InTlNa2Cl4 [P2/m, no. 10] by r2SCAN+rVV10 -> calculated band gap Eg 2.8 eV
MgZn3O4 [P-43m], at 2 GPa by DD-r2SCANH -> calculated band gap Eg 3.9 eV; vs experiment: MgZn3O4 (alloy, P63mc): band gap = 3.83 eV (film, optical absorption)
Pt5PdAg2 [Amm2, no. 38] by WC -> DOS near EF (about ±0.4 eV) 1.084 states/eV per atom
Rh2HfLa [P4/mmm, no. 123] by SG4 -> minimum optical phonon frequency ω_min at the Γ point (imaginary modes negative) 62.45 cm^-1